MgCdSn$_2$O$_4$ (space group P3m1) by PBE → density 5.040 g/cm³, mean distance to the nearest neighbour 2.143 Å, lattice constant a 3.455 Å, lattice constant c 27.92 Å, mean distance from the Sn site to its 4 nearest neighbours 2.434 Å
Pt6Si5 (space group P21/m) by r²SCAN → density of states within about 0.4 eV of the Fermi level 0.159 states/eV per atom
MnFeNi$_6$ (space group P4/mmm) by PET-OMat-S (machine-learned potential) (remark: without LO-TO splitting) → highest zone-center phonon 286 cm-1
2H-SiC (space group P63mc), +3% biaxial strain in the (0001) plane by PBE+D3(BJ) → mean electronic relative permittivity 7.231 [experimental value: unstrained SiC (P63mc): electronic permittivity 6.84 (along c, long-wavelength limit of Cauchy fit to measured indices)]